K2Mg(CO3)2 (space group R-3m)
functional: revTPSS
bulk modulus: 52 GPa
expt.: bulk modulus 57 GPa (single crystal, synchrotron single-crystal XRD in a diamond-anvil cell)

inverse spinel magnesium ferrite (space group Imma)
functional: revTPSS
bulk modulus: 169 GPa
expt.: MgFe2O4 (inverse spinel, Fd-3m): bulk modulus 182 GPa (powder)

matlockite-type SrClF (space group P4/nmm)
functional: r2SCAN meta-GGA
bulk modulus: 54 GPa
expt.: bulk modulus 53.7 GPa

ZrSiS (zirconium silicon sulfide) (space group P4/nmm)
functional: BLYP
bulk modulus: 105 GPa
expt.: bulk modulus 141 GPa (tetragonal PbFCl-type, high-pressure synchrotron XRD)

helvite (Be3Mn4Si3O12S)
functional: PBE0
bulk modulus: 122 GPa
expt.: bulk modulus 111 GPa (helvite, single crystal, single-crystal compression)

perovskite potassium zinc fluoride
functional: AM05
bulk modulus: 75 GPa
expt.: bulk modulus 79.97 GPa (cubic perovskite, 295 K, adiabatic, from single-crystal elastic constants, ultrasonic pulse)

pyrope garnet Mg3Al2Si3O12
functional: RPBE
bulk modulus: 145 GPa
expt.: bulk modulus 171 GPa (pyrope, static compression XRD)

B20 CoSi (space group P213)
functional: B3LYP
bulk modulus: 198 GPa
expt.: bulk modulus 207 GPa

rock-salt ZrN (space group Fm-3m)
functional: SCAN
bulk modulus: 264 GPa
expt.: bulk modulus 248 GPa

HfB2O5 (space group P21/c)
functional: r2SCAN+D3
bulk modulus: 243 GPa
expt.: bulk modulus 223 GPa (single crystal, synchrotron single-crystal X-ray diffraction in a diamond anvil cell)

hexagonal WC (space group P-6m2)
functional: vdW-DF3-opt2
bulk modulus: 397 GPa
expt.: bulk modulus 384 GPa (WC type)

TiOCl (titanium(III) oxychloride) (space group Pmmn)
functional: vdW-DF3-opt2
bulk modulus: 43 GPa
expt.: bulk modulus 31 GPa (orthorhombic layered oxyhalide, ambient-pressure phase, 300 K, synchrotron x-ray powder diffraction)

delafossite PdCrO2
functional: r2SCAN+U
bulk modulus: 189 GPa

wurtzite gallium nitride
functional: DFT (PBE)
bulk modulus: 173 GPa
expt.: bulk modulus 187 GPa (wurtzite, bulk material, high-pressure X-ray diffraction)

CdSiP2 (cadmium silicon phosphide) (space group I-42d)
functional: vdW-DF3-opt2
bulk modulus: 79 GPa
expt.: bulk modulus 97 GPa (chalcopyrite)

layered LiCoO2 (space group R-3m)
functional: revPBE, Reuss's bound, as under hydrostatic pressure
bulk modulus: 134 GPa
expt.: bulk modulus 149 GPa

CsCl-type TlBr (space group Pm-3m)
functional: OFR2
bulk modulus: 27 GPa
expt.: bulk modulus 22.25 GPa (CsCl type, single crystal, 298 K, adiabatic, ultrasonic pulse)

cubic ceria
functional: vdW-DF-cx
bulk modulus: 187 GPa
expt.: bulk modulus 220 GPa (powder, high-pressure synchrotron X-ray diffraction)

1T-titanium diselenide
functional: optB86b-vdW
bulk modulus: 38 GPa

skutterudite cobalt triarsenide
functional: revTPSS
bulk modulus: 123 GPa
expt.: bulk modulus 101 GPa (skutterudite)

gamma-copper(I) iodide (space group F-43m)
functional: revPBE+D3
bulk modulus: 48 GPa
expt.: bulk modulus 35.5 GPa

hcp Hf (space group P63/mmc)
functional: r2SCAN+D4
bulk modulus: 111 GPa
expt.: bulk modulus 109 GPa (hcp)

galena (PbS) (space group Fm-3m)
functional: vdW-DF2
bulk modulus: 47 GPa
expt.: bulk modulus 58.6 GPa (295 K, Voigt-Reuss-Hill average of measured elastic constants)

η-TiNi3 (space group P63/mmc)
functional: HSEsol
bulk modulus: 232 GPa